DFT results

[DFT (PBEsol)] potassium hexachlorocadmate (R-3c, no. 167), -3% equibiaxial strain in (0001): volume = 27 Å³ per atom; vs measured: unstrained K4CdCl6 (R-3c): volume 28.19 Å³/atom (diffraction)
[PET-OMat-S+D3(BJ) (machine-learned potential)] LaAlSiO (P63mc, no. 186): volume = 19 Å³ per atom
[r2SCAN meta-GGA] Ba2Ca2As2O (I4/mmm, no. 139): volume = 27 Å³ per atom
[SevenNet-0 (machine-learned potential)] Ga2Al2BAs5 (R3m, no. 160), -2.4% strain applied along the [0001] axis: volume = 21 Å³ per atom